| formula | symmetry | system | theory | remark | result | expt. |
|---|---|---|---|---|---|---|
| Hf₂Si (dihafnium silicide) | I4/mcm, #140 | +2% strain applied along the [110] axis | TM | - | volume 18 Å³ per atom | - |
| ordered In₀.₅Al₀.₅N | P4̄m2, #115 | at a pressure of 1.5 GPa | HSE06@PBE | - | theoretical smallest direct gap 2.302 eV | In0.5Al0.5N (alloy, wurtzite, P63mc): optical gap 2.56 eV (film, sputtered on sapphire, degenerate n-type 10^20-10^21 cm-3, Burstein-Moss shifted) |
| RhAgK₂F₆ | Fm3̄m, #225 | - | HSE | - | theoretical smallest direct gap 3.841 eV | - |
| Ga₄In₂PAs₅ | Pmm2, #25 | -3.6% strain applied along the [001] axis | r²SCAN | - | lowest optical phonon at the zone centre (negative if imaginary) 52.66 cm⁻¹ | - |
| Sr8RuIr3 | Pm-3m | +2% uniaxial strain along [111], other dimensions held | LDA | - | energy relative to the unstrained cell 2.058 meV/atom; uniaxial stress, positive in tension 1.129 GPa | - |
| ordered Hf₀.₂₅Zr₀.₂₅Ti₀.₅NiGe | Pm, #6 | - | HISS | doubtful | mean electron mass 0.52 electron masses | - |
| Sn₃AgAu₄ | Pmm2, #25 | -1% strain applied along the [001] axis | GGA-PBEsol | without LO-TO splitting | top optical phonon 175 cm⁻¹ | - |
| half-Heusler LiMgP | F-43m | - | r²SCAN | - | density 1.936 g/cm³; mean distance to the nearest neighbour 2.588 Å; lattice constant a 5.977 Å; mean distance from P to its 8 nearest neighbours 2.588 Å | a = 6.01 Å (cubic MgAgAs type (C1b, half-Heusler), X-ray powder diffraction) |
| ordered AgAlS₀.₅Se₁.₅ | C2, #5 | under uniaxial strain of +3.6% in the [100] direction, other dimensions fixed | GGA-PBEsol | doubtful | static permittivity 10 | - |
| NiCoLa₂O₆ | R3̄, #148 | strained +2.4% in shear between [112̄0] and [11̄00] | GGA-PBEsol | doubtful; without LO-TO splitting | top optical phonon 573 cm⁻¹ | - |
| β-bismuth tetratitanate | - | - | DD-r2SCANH | - | theoretical smallest direct gap 4.338 eV | - |
| Ga₇PSb₆ | I4̄m2, #119 | - | r²SCAN | - | lowest optical phonon at the zone centre (negative if imaginary) 39.36 cm⁻¹; mean lattice thermal conductivity at 300 K 18.13 W/(m K); lattice thermal conductivity across the c axis at 300 K 20.76 W/(m K); mean lattice thermal conductivity at 300 K with a single isotope of each element 18.48 W/(m K) | - |
| SnCdCu₂Se₂Te₂ | Fmm2, #42 | - | PET-OMAD-S (machine-learned potential) | without LO-TO splitting | top optical phonon 203 cm⁻¹ | - |
| CsPbBr₃ (caesium lead bromide) | Cmcm, #63 | - | GGA-PBEsol | without LO-TO splitting | top optical phonon 144 cm⁻¹ | - |
| Te₂As₂S | R3̄m, #166 | at a pressure of 2 GPa | rev-vdW-DF2 | - | change in volume -4.567 % | - |
| Pd2Ni | I4/mmm | +1% uniaxial strain along [001] | r²SCAN | - | lattice constant a 2.732 Å; lattice constant c 10.97 Å; density 11.01 g/cm³; mean distance to the nearest neighbour 2.583 Å; shortest distance from Pd to its first shell of neighbours 2.583 Å; longest distance from Pd to its first shell of neighbours 2.822 Å | - |